First-principles data

When ThMn2As2 (I4/mmm, No. 139) is calculated with r²SCAN, the formation energy from the elements is -0.8 eV atom⁻¹.
Measurements on NaYF4 (alloy, P-6) find a formation enthalpy of -2311 kJ/mol (298 K, oxide melt solution calorimetry). We ran PBE on NaYF4 (I41/amd, No. 141) and found that its formation energy from the elements is -3.7 eV atom⁻¹.
When OsWO2Cl6 (Pc) is calculated with r²SCAN+rVV10, the formation energy from the elements is -1.1 eV atom⁻¹.
When NaSrFe2O6 (P4/mmm) is calculated with r²SCAN, the formation energy from the elements is -1.8 eV atom⁻¹.
When Th2N2Te3 (Immm, No. 71) is calculated with r²SCAN+rVV10, the formation energy from the elements is -1.4 eV atom⁻¹.
When Li3V5O8 (P2/m, No. 10) is calculated with r²SCAN+U, the formation energy from the elements is -2.4 eV atom⁻¹.
We ran r²SCAN+rVV10 on Ni2CoSe3 (P63/mcm) and found that its formation energy from the elements is -0.3 eV atom⁻¹.
We ran r²SCAN on CeCoSi (P4/nmm) (no spin) and found that its formation energy from the elements is -0.6 eV atom⁻¹.
Experiment gives Li2CO3 (C2/c) a formation enthalpy of -1215.9 kJ/mol (298 K). We ran r²SCAN on Li2CO3 (P42mc, No. 105) and found that its formation energy from the elements is -2.0 eV atom⁻¹.
We ran optB86b-vdW on BaSbO2Cl (Cmcm, No. 63) and found that its formation energy from the elements is -2.3 eV atom⁻¹.
In the lab, GdOF (R-3m) shows a formation enthalpy of -1201 kJ/mol, or -4.148 eV/atom (powder, 298 K, oxide melt drop solution calorimetry). When GdOF (Cmcm, No. 63) is calculated with r²SCAN, the formation energy from the elements is -4.0 eV atom⁻¹.
We ran PBEsol on fergusonite YNbO4 (C2/c, No. 15) and found that its formation energy from the elements is -3.2 eV atom⁻¹.
When double perovskite Sr2CoUO6 is calculated with r²SCAN+U, the formation energy from the elements is -3.0 eV atom⁻¹.
In the lab, Tl2Te3 (C2/c) shows a formation enthalpy of -90.2 kJ/mol (at 298 K, by electromotive force measurements). When Tl2Te3 (Cc, No. 9) is calculated with r²SCAN, the formation energy from the elements is -0.2 eV atom⁻¹.
We ran r²SCAN+rVV10 on RbTiI3 (P63/mmc) and found that its formation energy from the elements is -1.2 eV atom⁻¹.
We ran r²SCAN on WMo2BC (Cmcm, No. 63) and found that its formation energy from the elements is -0.2 eV atom⁻¹.
We ran r²SCAN on LiRhPtAs (P4/nmm) and found that its formation energy from the elements is -0.4 eV atom⁻¹.
When Li2Mn4CdP4 (Pm, No. 6) is calculated with r²SCAN, the formation energy from the elements is -0.6 eV atom⁻¹.
We ran r²SCAN on SrCa4Mg4In (P4/m, No. 83) and found that its formation energy from the elements is -0.2 eV atom⁻¹.
We ran PBE on CsK2Ag3Bi2 (R-3m) and found that its formation energy from the elements is -0.3 eV atom⁻¹.
When Mn5Fe3As4 (P-42m, No. 111) is calculated with PBE, the formation energy from the elements is -0.2 eV atom⁻¹.
We ran r²SCAN+rVV10 on Rb2(OH)Cl (P21/m, No. 11) and found that its formation energy from the elements is -1.8 eV atom⁻¹.
When Ba2SrWO6 (Fm-3m, No. 225) is calculated with PBE0, the formation energy from the elements is -2.8 eV atom⁻¹.
When CsHSO3 (R3m, No. 160) is calculated with r²SCAN, the formation energy from the elements is -1.5 eV atom⁻¹.